Computed values

compound  symmetry  system  method  remark  result  measured
Ge2Sn3ZnO6  P4mm  -  r2SCAN+rVV10  -  cell volume per atom 15.7 Å3/atom  -
Cr  Im-3m  -0.5% biaxial strain in the (001) plane  TPSS  -  optical reflectivity at a wavelength of 589 nm 65.10 %; 589 nm refractive index 4.795; extinction coefficient k at 589 nm 4.624; 193 nm refractive index 0.649; extinction coefficient k at 193 nm 2.151  unstrained Cr (Im-3m): refractive index = 3.1935 (at 600 nm, 298 K)
HfTiNi₂Cu₂In₂  P-4m2  P-4m2 order with 67% unlike pairs  BEEF-vdW  doubtful: it includes the strain energy of another functional's geometry  total energy minus that of the P-4m2 configuration in which 100% of pairs are unlike 152.2 meV/atom  -
InGaAsSb  P4/mmm  at 0.5 GPa  BEEF-vdW  -  density of electronic states g(E) within roughly 0.2 eV on either side of the Fermi level 0.616 states/eV per atom; Fermi velocity averaged over the Fermi surface 7.652 10⁵ m/s  -
VGaO₂  R-3m  -  r2SCAN  -  density of electronic states g(E) within roughly 0.2 eV on either side of the Fermi level 0.650 states/eV per atom; Fermi velocity averaged over the Fermi surface 3.039 10⁵ m/s  -
Hf₂GaC  R3m  -  r2SCAN+SOC  -  cell volume per atom 16.2 Å3/atom  -
Mg₂SOCl₂  C2  -  HSE06+D3  -  computed band gap 3.01 eV  -
W  Im-3m  -  PET-MAD-S 1.6 (machine-learned potential)  -  cell volume per atom 15.9 Å3/atom  volume = 15.85 Å³/atom (diffraction)
MnCoPd2Ni8  P-1  +2.4% biaxial strain in the (001) plane, other dimensions held  HSE06  -  net magnetization 1.17 μ_B/atom  -
TiSTe  P3m1  -  SCAN  -  density of electronic states g(E) within roughly 0.2 eV on either side of the Fermi level 0.381 states/eV per atom  -
MoRu₂Ni  P4/mmm  -0.8% uniaxial strain along [100]  OFR2  -  density of electronic states g(E) within roughly 0.2 eV on either side of the Fermi level 0.674 states/eV per atom; Fermi velocity averaged over the Fermi surface 4.534 10⁵ m/s  -
Sc₈AsP₃Te₄  R-3m  on the lattice of Sc8AsP3Se4  HSE06  -  density of electronic states g(E) within roughly 0.4 eV on either side of the Fermi level 0.304 states/eV per atom  -